Computed values

With DFT-LDA, we obtain for CaCu5-type Cu$_5$Y an average volume per atom of 13.7 Å³/atom. As measured, it has a volume of 14.76 Å³/atom (diffraction).
With GGA-PBE, we obtain for β-plumbic oxide an average volume per atom of 14.8 Å³/atom. When it is measured, the volume is 13.88 Å³/atom (diffraction).
With PET-OMAD-S (machine-learned potential), we obtain for wolframite-type scandium orthoniobate (P2/c) an average volume per atom of 11.5 Å³/atom.
With PET-OMat-S (machine-learned potential), we obtain for Bi$_2$S$_3$Sb (P-3m1) (under 1.5 GPa pressure) an average volume per atom of 24.0 Å³/atom.